First-principles data

- ScAl2N3 (space group I-4m2): PBEsol (remark: doubtful) m$_{h}$* (harmonic average over directions) 1.750 m_e
- CdTe, -3% uniaxial deformation along [111]: revTPSS m$_{h}$* (harmonic average over directions) 0.203 m_e, E(ε) − E(0) 4.664 meV/atom, applied uniaxial stress (σ > 0 for tension) -1.367 GPa [experiment: unstrained CdTe (zincblende, F-43m): hole mass 0.66 m_e]
- rock-salt CaSe (space group Fm-3m), -3% biaxial strain in the (001) plane, other dimensions held: PBEsol m$_{h}$* (harmonic average over directions) 0.360 m_e, E(ε) − E(0) 22.21 meV/atom, average in-plane normal stress (+ tensile, − compressive) -5.044 GPa
- zinc-blende BeS (space group F$\bar{4}$3m), at p = 6 GPa: PBE+D4 m$_{h}$* (harmonic average over directions) 0.447 m_e
- nitratine (NaNO$_{3}$): PBEsol (remark: doubtful) m$_{h}$* (harmonic average over directions) 6.757 m_e
- zinc-blende ZnSe (space group F-43m): r²SCAN+D3(BJ) m$_{h}$* (harmonic average over directions) 0.281 m_e [experiment: hole mass 0.6 m_e (density-of-states)]
- B1 BaTe, +2% biaxial strain parallel to (110), zero out-of-plane strain: LDA m$_{h}$* (harmonic average over directions) 0.365 m_e, E(ε) − E(0) 7.745 meV/atom, average in-plane normal stress (+ tensile, − compressive) 1.498 GPa
- ordered Al$_{0.5}$Ga$_{0.5}$P (space group R3m): PBEsol m$_{h}$* (harmonic average over directions) 0.261 m_e, Hill-averaged shear modulus G$_{H}$ 49.20 GPa, Young's modulus (Voigt–Reuss–Hill average) 124.0 GPa, second-order elastic constant C$_{11}$ 161.0 GPa, second-order elastic constant C$_{12}$ 53.70 GPa
- antifluorite Rb$_{2}$S, +2.25% [001] uniaxial strain, lateral dimensions fixed: r2SCAN (remark: doubtful) m$_{h}$* (harmonic average over directions) 2.849 m_e
- TiSiO$_{4}$ (space group F$\bar{4}$3m): r2SCAN (remark: doubtful) m$_{h}$* (harmonic average over directions) 1.651 m_e
- Ca$_{2}$PI (space group R$\bar{3}$m), ε$_{biax}$ = -1.6% in the (11$\bar{2}$0) plane: PBEsol m$_{h}$* (harmonic average over directions) 0.633 m_e, E(ε) − E(0) 3.739 meV/atom, average in-plane normal stress (+ tensile, − compressive) -1.284 GPa
- CaMg2Bi2 (space group P-3m1): r2SCAN m$_{h}$* (harmonic average over directions) 0.149 m_e [experiment: hole mass 0.46 m_e (single crystal, density-of-states mass from room-temperature Seebeck and Hall data)]